Calculations on the (110) surface of zinc-blende SnC (5.4 Å film, hydrogen-capped) with WC yield an EA of 2.35 eV. With DFT (PBEsol), we obtain for the neutral point defect V(Al) in ScAlN₂ (Cmmm, orthorhombic) (under +1.6% of biaxial strain in the (110) plane ({100} on the underlying cubic axes), 32-atom cell) (remark: doubtful: the moment doesn't fit the electron count, so bands are partly filled on this k-mesh) a cell spin magnetic moment of 0.812 Bohr magnetons and a largest single-site spin moment (m_max) of 0.053 Bohr magnetons. Calculations on the neutral point defect V(Cl) in a sheet of TiAsCl (36-atom cell) with HSEsol (remark: doubtful) yield a cell spin magnetic moment of 1 Bohr magnetons. Calculations on the point defect Cu(Ni) in CsNiCl₃ (P6₃/mmc, hexagonal) (25% Cu) with DFT (PBEsol) yield a largest single-site spin moment (m_max) of 1.451 Bohr magnetons. Calculations on a (10-10) film of ZnO (about 8 Å thick, with Te for the outermost O) with PBE+D4 yield a WF of 3.27 eV. With DFT (PBE), we obtain for the (11-20) surface of In₂Bi (P6₃/mmc, hexagonal) (10.8 Å film) a density of states within about 0.2 eV of the Fermi energy of 0.472 states/eV per atom. Calculations on the (001) surface of FeB-type HfSi (Pnma) (10.4 Å film) with WC yield a density of states within about 0.2 eV of the Fermi energy of 0.613 states/eV per atom. With DFT (PBE), we obtain for the (10-10) surface of ZnTe (P6₄22, hexagonal) (9.9 Å film) (remark: doubtful: it includes the strain energy of another functional's geometry) a surface energy of 0.32 J m⁻². Measurements on ZnTe (F-43m) find a surface energy of 0.56 J/m² ((110) face, fracture energy, fracture experiments). Calculations on the (010) surface of AgTlSe (Pnma, orthorhombic) (11.5 Å film) with DFT-LDA (remark: doubtful: it includes the strain energy of another functional's geometry) yield a surface energy of 0.43 J m⁻². Calculations on the point defect Mg(Cu) in ScCu₂InO₄ (P-3m1, trigonal) (12.5% Mg) with HSEsol (remark: doubtful) yield a cell spin magnetic moment of 0.500 Bohr magnetons and a largest single-site spin moment (m_max) of 0.040 Bohr magnetons. Calculations on Mg₂Zn₂SnSiO₈ (Imm2, orthorhombic) with r²SCAN+D3(BJ)-ATM yield an average volume per atom of 10.4 Å³ per atom. With r2SCAN meta-GGA, we obtain for Al substituting for Pb (next to 2 S and 4 Se) in Pb2SSe (C2/m) (6.25% Al) a theoretical largest eigenvalue gap in the neighborhood of the Fermi level of 0.933 eV and a theoretical HOMO-LUMO gap of 0.000 eV. Measurements on undoped PbS0.5Se0.5 (alloy, Fm-3m) find a band gap of 0.33 eV (300 K). Calculations on the neutral point defect V(Ge) (site 2 of 2) in Ge₂BiSbTe₅ (R3m, rhombohedral) (36-atom cell, from the pure elements) with DFT-LDA (remark: doubtful: it includes the strain energy of another functional's geometry) yield a formation enthalpy of 0.83 eV. With PET-MAD-S 1.6 (machine-learned potential), we obtain for the (100) surface of SnGeO₄ (Cmmm, orthorhombic) (9.7 Å film) a surface energy of 1.36 J m⁻². With HSEsol, we obtain for defect chalcopyrite CdGa₂Se₄ (I-4, tetragonal) a theoretical energy band gap of 2.12 eV. As measured, it has a band gap of 2.43 eV (single crystal, photoelectric measurements). Calculations on the (001) surface of GeSiO4 (P2/c) (4.7 Å film) with DFT (PBE) yield an ionization potential of 7.83 eV. With DFT (PBE), we obtain for the point defect Fe(Al) in Co₃RhAl₄ (Im-3m, cubic) (1 in 16) (remark: doubtful) an energy of substitution of 1.54 eV. Calculations on the (100) surface of B19 TiPt (Pmma, orthorhombic) (11.4 Å film) with r2SCAN meta-GGA yield a density of states within about 0.2 eV of the Fermi energy of 0.851 states/eV per atom. Calculations on the point defect Sb(S) in Al₂CS (R3m, rhombohedral) (1 in 7) with mBJ yield a theoretical largest eigenvalue gap in the neighborhood of the Fermi level of 1.811 eV and a theoretical HOMO-LUMO gap of 0.000 eV. With DFT (PBE), we obtain for the (110) surface of FeCoNi₂ (Pmmm, orthorhombic) (6.0 Å film) a theoretical energy band gap of 0.00 eV. Calculations on the point defect Cu(Co) (next to 4 Co, 4 Ni and 4 Pt) in FeCo₃PtNi₃ (P-4m2, tetragonal) (1 in 12) with DFT (PBEsol) yield an energy of substitution of 0.13 eV. With rev-vdW-DF2, we obtain for a neutral O vacancy in H2MnO2 (C2/m) (30-atom cell) a cell spin magnetic moment of 0.000 Bohr magnetons and a largest single-site spin moment (m_max) of 4.471 Bohr magnetons. With r2SCAN meta-GGA, we obtain for a neutral Hf vacancy in HfTiO4 (Pmc21) (24-atom cell) a cell spin magnetic moment of 2 Bohr magnetons and a largest single-site spin moment (m_max) of 0.757 Bohr magnetons. With PET-OMAD-S (machine-learned potential), we obtain for the (010) surface of In₃AlP₂As₂ (Cm, monoclinic) (6.2 Å film) a surface energy of 0.68 J m⁻². Calculations on Ti₂CSi (Imm2, orthorhombic) with DFT (PBEsol) yield a density of states within about 0.2 eV of the Fermi energy of 0.891 states/eV per atom and a ⟨v_F⟩ of 2.086 10⁵ m/s. Calculations on Cd₄HgTe₅ (Imm2, orthorhombic) with Stillinger-Weber (force field) yield a polycrystalline shear modulus in the Voigt-Reuss-Hill approximation of 18.73 GPa, a VRH Young's modulus of 49.00 GPa, a polycrystalline Poisson's ratio ν (Hill average) of 0.308, an isotropic aggregate V_P of 3.273 km s⁻¹, a S-wave velocity of the polycrystalline material of 1.723 km s⁻¹ and a Debye characteristic temperature from elastic data of 177.2 K. With DFT-LDA, we obtain for the (010) surface of Sc3AlN4 (C2/m) (4.6 Å film) (remark: doubtful: it includes the strain energy of another functional's geometry) a surface energy of 3.28 J m⁻². Calculations on the (110) surface of rock-salt BaTe (Fm-3m, cubic) (9.8 Å film) with DFT (PBEsol) yield a theoretical energy band gap of 1.47 eV. Calculations on KTaS3 (R3m) with DFT (PBEsol) yield an average volume per atom of 22.6 Å³ per atom. With SCAN, we obtain for TaNbW₂As₈ (Cm, monoclinic) (remark: doubtful: it includes the strain energy of another functional's geometry) a formation energy per atom of -0.29 eV per atom. With PBE0@PBE, we obtain for the neutral point defect V(Si) (site 2 of 2) in GeSi₃O₈ (C2, monoclinic) (24-atom cell) (remark: doubtful) a theoretical largest eigenvalue gap in the neighborhood of the Fermi level of 2.783 eV. Calculations on PtNiSi (I-4m2) with PET-OMat-S (machine-learned potential) yield an elastic stiffness constant C44 of 54.64 GPa, a polycrystalline Poisson's ratio ν (Hill average) of 0.398, an isotropic aggregate V_P of 4.630 km s⁻¹, a S-wave velocity of the polycrystalline material of 1.908 km s⁻¹ and a Debye characteristic temperature from elastic data of 265.9 K.